Computed values

A neutral Sr_i center in IrO6RuSr (P312) (27-atom cell) was studied in r²SCANh (remark: doubtful), where its calculated widest gap near the Fermi level equals 0.693 eV, its calculated gap between filled and empty levels equals 0.693 eV, its net spin moment of the cell equals 5 μB and its largest spin moment on one atom equals 1.945 μB. Hg5NaS6 (P1) (far pair) was studied in LDA, where its calculated widest gap near the Fermi level equals 1.081 eV and its calculated gap between filled and empty levels equals 0.000 eV. An As_Se center in Al2MgSe4 (I-4) (1 in 20) was studied in DD-RSH-CAM (remark: doubtful), where its calculated widest gap near the Fermi level equals 2.468 eV. AlIn6P7 (Cm) was studied in r²SCANh, where its calculated widest gap near the Fermi level equals 1.803 eV and its calculated gap between filled and empty levels equals 1.803 eV. Within TASK, a Gd_Ba center in cubic BaO3Sn (Pm-3m) (25% Gd) is found to have a calculated widest gap near the Fermi level of 2.489 eV and a calculated gap between filled and empty levels of 0.000 eV. When undoped BaO3Sn (perovskite, Pm-3m) is measured, the band gap is 3.1 eV. Within HSE, a Nb_Ag center in Ag2S4SnZn (I-42m) (1 in 10) is found to have a calculated widest gap near the Fermi level of 0.834 eV and a calculated gap between filled and empty levels of 0.000 eV. A neutral K-on-Sn antisite (6-fold site) in KNaSn2Cl6 (R3) (30-atom cell) was studied in HSEsol, where its calculated widest gap near the Fermi level equals 2.546 eV and its calculated gap between filled and empty levels equals 0.000 eV. Within GGA-PBEsol, a neutral Rb_i center in CrRbSe2 (R-3m) (28-atom cell) (remark: doubtful: the moment doesn't fit the electron count, so bands are partly filled on this k-mesh) is found to have a calculated widest gap near the Fermi level of 0.842 eV and a calculated gap between filled and empty levels of 0.000 eV. Within HSE12s, a neutral B_i center in BH3Na (P-1) (60-atom cell) is found to have a calculated widest gap near the Fermi level of 2.465 eV, a calculated gap between filled and empty levels of 2.289 eV, a net spin moment of the cell of 1 μB and a largest spin moment on one atom of 0.073 μB. Within DD-r²SCANH, O4Sc2Sr (Cmcm) is found to have a calculated widest gap near the Fermi level of 5.471 eV and a calculated gap between filled and empty levels of 5.471 eV. A neutral Se_i center in GaIn7S4Se4 (P1) (32-atom cell) was studied in rVV10, where its calculated widest gap near the Fermi level equals 0.342 eV and its calculated gap between filled and empty levels equals 0.342 eV. An In_Zr center in Br2I2Zr (P-1) (1 in 6) was studied in LDA, where its calculated widest gap near the Fermi level equals 1.480 eV and its calculated gap between filled and empty levels equals 0.000 eV. BaF6Pb (R-3m) was studied in SCAN (remark: doubtful), where its calculated widest gap near the Fermi level equals 4.039 eV. Within HSE, an Al_Pb center (site 3 of 6) in Pb6Se4SnTe3 (Cm) (1 in 18) is found to have a calculated widest gap near the Fermi level of 0.726 eV and a calculated gap between filled and empty levels of 0.000 eV. Within BEEF-vdW, a P_S center (next to 3 Ca and 3 Sb) in Ca3S4Sb2Te2 (R-3m) (1 in 16) is found to have a calculated widest gap near the Fermi level of 1.008 eV and a calculated gap between filled and empty levels of 0.000 eV. HfPtSe6Sn (Cm) was studied in HSE06+D3(BJ), where its calculated widest gap near the Fermi level equals 1.409 eV and its calculated gap between filled and empty levels equals 1.409 eV. Within GAM, a Ga_Cd center (site 4 of 5) in Cd5MgS2Te4 (P1) (1 in 10) is found to have a calculated widest gap near the Fermi level of 0.319 eV and a calculated gap between filled and empty levels of 0.000 eV. Within AM05, Pb substituting for Al in YAlO3 (Pnma) (1 in 8) (remark: doubtful) is found to have a calculated widest gap near the Fermi level of 2.523 eV. Within GGA-PBEsol, Nb substituting for Ta in K4Ta3BiO12 (Im-3m) (1 in 6) is found to have a calculated widest gap near the Fermi level of 0.780 eV and a calculated gap between filled and empty levels of 0.780 eV. Within HSE, ordered Ge0.75Si0.25 (Pmc21) is found to have a calculated widest gap near the Fermi level of 0.743 eV and a calculated gap between filled and empty levels of 0.743 eV. Within HSE, a neutral V_Fe center in Ba2FeO6Ta (Fm-3m) (40-atom cell) (remark: not the ground state; doubtful: the moment doesn't fit the electron count, so bands are partly filled on this k-mesh) is found to have a calculated widest gap near the Fermi level of 1.940 eV, a calculated gap between filled and empty levels of 0.000 eV, a net spin moment of the cell of 16.99 μB and a largest spin moment on one atom of 4.189 μB. Within r²SCAN, ordered Mg0.5Zn0.5Se (Cm) is found to have a calculated widest gap near the Fermi level of 2.366 eV and a calculated gap between filled and empty levels of 2.366 eV. Within rVV10, a Bi_Si center in S2Si (P21/c) (1 in 12) is found to have a calculated widest gap near the Fermi level of 2.115 eV and a calculated gap between filled and empty levels of 0.208 eV. Within MN15, a neutral In_Sc center (site 2 of 2) in Al2InN4Sc (P3m1) (48-atom cell) is found to have a calculated widest gap near the Fermi level of 3.573 eV and a calculated gap between filled and empty levels of 3.573 eV. Within r²SCAN, a Nb_Hf center (site 3 of 3) in ordered Hf0.75Ti0.25O2 (Pm) (1 in 12) is found to have a calculated widest gap near the Fermi level of 2.392 eV and a calculated gap between filled and empty levels of 0.246 eV. Within sX-LDA, wurtzite-derived beta-CuGaO2 is found to have a calculated widest gap near the Fermi level of 1.776 eV and a calculated gap between filled and empty levels of 1.776 eV. In experiments on it, the band gap is 1.47 eV (powder, diffuse reflectance absorption edge). A sheet of Zr6S3Se8Cl (far pair) was studied in HSE (remark: doubtful: the k-mesh, or the interpolation on it, may be too coarse), where its calculated widest gap near the Fermi level equals 0.944 eV. Within HSE, a Si_P center (site 3 of 3) in P6Pt4Sr (C2/c) (1 in 24) is found to have a calculated widest gap near the Fermi level of 0.591 eV and a calculated gap between filled and empty levels of 0.000 eV. Within LDA, Al3P2Sb (I-4m2) is found to have a calculated widest gap near the Fermi level of 0.949 eV and a calculated gap between filled and empty levels of 0.949 eV. BGa3NP3 (Amm2) was studied in MN12-SX, where its calculated widest gap near the Fermi level equals 0.533 eV and its calculated gap between filled and empty levels equals 0.533 eV. BGa3P4 (Amm2) was studied in GGA-PBEsol, where its calculated widest gap near the Fermi level equals 0.748 eV and its calculated gap between filled and empty levels equals 0.748 eV. Within HSE, an In_Mg center in ordered Mg0.25Zn0.75S (Pmm2) (1 in 4) is found to have a calculated widest gap near the Fermi level of 2.428 eV, a calculated gap between filled and empty levels of 0.274 eV, a net spin moment of the cell of 1 μB and a largest spin moment on one atom of 0.297 μB. When Mg0.25Zn0.75S (alloy, P63mc) is measured, the band gap is 3.95 eV (film, 300 K, optical transmission).